compound	symmetry	system	functional	remark	volume [Å³/atom]	lab value
AlNiPtCo2Si	I2_12_12_1, #24	ε_biax = -1% in the (100) plane	r²SCAN	-	13	-
B1 ZrN	-	-2.4% uniaxial strain parallel to [001]	PET-OMat-S (machine-learned potential)	-	12	unstrained ZrN (Fm-3m): volume = 11.99 Å³/atom (diffraction)
HgCdSTe	Cm, #8	-	HSE	-	30	-
Zn3AsCl2I	Pm	-	MACE-MPA-0+D3(BJ) (machine-learned potential)	-	27	-
tantalum titanium carbide TaTi5C3	P31m, #157	-	GGA-PBEsol	-	13	-
NaInO2	I-42d	-	GGA-PBEsol	doubtful: it relaxed to a cell whose proportions differ from the given one's by over 8%	16	-
BiSeI	P6_3mc, #186	-	r2SCAN+D3(BJ)	-	35	BiSeI (Pnma): volume = 32.34 Å³/atom (293 K, diffraction)
barium copper arsenide BaCu4As2	Cmmm, #65	-	HSE12s+SOC	-	19	BaCu4As2 (R-3m): volume = 18.09 Å³/atom (diffraction)